Compound & Space group & Theory & Bulk modulus [GPa] & measured \\
\hline
TaNbVN3 & P-6 & PET-OMat-S (machine-learned potential) & 277 & - \\
Ga4AlSb5 & I-4 & MACE-MPA-0 (machine-learned potential) & 50 & - \\
InAl5P2As4 & Pmm2 & PET-OMat-S (machine-learned potential) & 68 & - \\
simple cubic Ge & Pm-3m & PBE & 70 & Ge (diamond cubic, Fd-3m): bulk modulus = 75.8 GPa \\
Ga5AlAs6 & C222 & PBE & 63 & - \\
rocksalt ZrN & - & vdW-DF-cx & 273 & bulk modulus = 248 GPa \\
HfSnSi2O8 & I-4m2 & SevenNet-0 (machine-learned potential) & 202 & - \\
4H-SnS2 & - & optB88-vdW & 37 & SnS2 (berndtite, P-3m1): bulk modulus = 29 GPa (single crystal, linear P-V fit to 5 GPa, static compression) \\